Calculated properties

formula, symmetry, case, theory, remark, result, experiment
half-Heusler AsIrZr, "F-43m, #216", -, HSE06, -, E_f -1.19 eV per atom, -
TiMo3, Fm-3m, -, rev-vdW-DF2, without LO-TO splitting, top zone-centre optical mode 294 cm^-1, -
orthorhombic C4N6, "Cmce, #64", at 2 GPa, rVV10, -, calculated E_g^dir 1.173 eV, -
monoclinic BaCl3S3Sr2Tl3, "Cm, #8", +2% biaxial strain in the (001) plane, r2SCAN, -, ε_s 10.7, -
tetragonal CCo2CrGa, "P4/mmm, #123", -, PBEsol+DMFT, -, largest persistent d-electron local moment in the paramagnet 1.126 μ_B; instantaneous d-shell moment (maximum over sites) 2.205 μ_B, -
monoclinic Br6InK2Tl3, "C2, #5", +0.5% biaxial strain in the (001) plane, r2SCAN, -, cell volume per atom 36.9 Å3/atom, -
Zn5Se4Te, R3m, -, HISS, -, calculated energy gap 1.82 eV, -
Ge2N2O, Cmc21, -, r2SCAN, -, cell volume per atom 13.8 Å3/atom, volume 13.68 Å³/atom (diffraction)
triclinic Al2Ge4O11, "P-1, #2", on the lattice of Al2Si4O11, rVV10, -, mean distance to the closest neighbouring atom 1.756 angstrom; average nearest-neighbor distance at the 4-coordinate Ge site 1.776 angstrom, -
monoclinic Ag3Ga2InTe6, "C2, #5", -, optB88-vdW, -, ΔH_mix relative to AgGaTe2 (P-4m2) and AgInTe2 (P-4m2) -0.809 meV per atom, -
LiIrSe2, P-3m1, on the lattice of LiIrS2, TASK, -, calculated E_g^dir 1.476 eV, -
hexagonal Al3Ir2NiTi3, "P-62m, #189", -, BEEF-vdW, -, E_f -0.77 eV per atom, -